Computed values

We ran LAK on delta-niobium(III) nitride and found that its volume is 11.0 Å³ per atom. In experiments on NbN (Fm-3m), the volume is 10.52 Å³/atom (diffraction).
When ScYAs$_{2}$ in P4/mmm, no. 123 is calculated with PW91, the volume is 22.7 Å³ per atom.
We ran SevenNet-0 (machine-learned potential) on BaSrTi2O6 in I4mm (remark: doubtful: the cell's symmetry or starting geometry may have kept it from a lower structure) and found that its volume is 13.0 Å³ per atom.
We ran PBE on Ti$_{2}$Ba$_{2}$N$_{3}$F$_{3}$ in Cm, no. 8 ((010) in-plane biaxial strain of +2.4%) and found that its volume is 15.7 Å³ per atom.
We ran PET-OMat-S (machine-learned potential) on TiNiAl2 in Pmn21 and found that its volume is 14.3 Å³ per atom.
When Sc3CuS3Te2 in P-62m is calculated with PET-OMAD-S (machine-learned potential), the volume is 31.9 Å³ per atom.
We ran MACE-MPA-0 (machine-learned potential) on AlScLa$_{2}$O$_{6}$ in P$\bar{6}$m2, no. 187 and found that its volume is 14.5 Å³ per atom.
When Zn$_{5}$S$_{3}$Se$_{2}$ in R3m, no. 160 (uniaxially strained by +2.4% along [1$\bar{1}$00]) is calculated with LDA, the volume is 20.0 Å³ per atom.
When GST225 in Cm, no. 8 ((100) in-plane biaxial strain of +2.4%) is calculated with PBEsol, the volume is 30.8 Å³ per atom.
When Ni$_{7}$Hf$_{4}$Ge$_{6}$ in Im$\bar{3}$m, no. 229 ((001) in-plane biaxial strain of +1.5%) is calculated with SevenNet-0 (machine-learned potential), the volume is 14.6 Å³ per atom.
We ran PBEsol on NbSiC$_{2}$ in P3m1, no. 156 (at 8 GPa) and found that its volume is 11.7 Å³ per atom.
We ran PBE on ZnCdSSe in Cm, no. 8 ((010) in-plane biaxial strain of +1.5%) and found that its volume is 25.2 Å³ per atom.
We ran r²SCAN+D3(BJ) on magnesium monoxide in Fm$\bar{3}$m, no. 225 and found that its volume is 9.1 Å³ per atom. When it is measured, the volume is 9.34 Å³/atom (300 K, diffraction).
When Ni$_{2}$CuS$_{4}$ in Fd$\bar{3}$m, no. 227 is calculated with SevenNet-0 (machine-learned potential), the volume is 15.5 Å³ per atom.
We ran PET-OMat-S (machine-learned potential) on L12 Pt$_{3}$Cd and found that its volume is 16.5 Å³ per atom.
When Bi$_{2}$TeI in R$\bar{3}$m, no. 166 ((0001) in-plane biaxial strain of +0.75%) is calculated with PBE+D3(BJ), the volume is 36.8 Å³ per atom.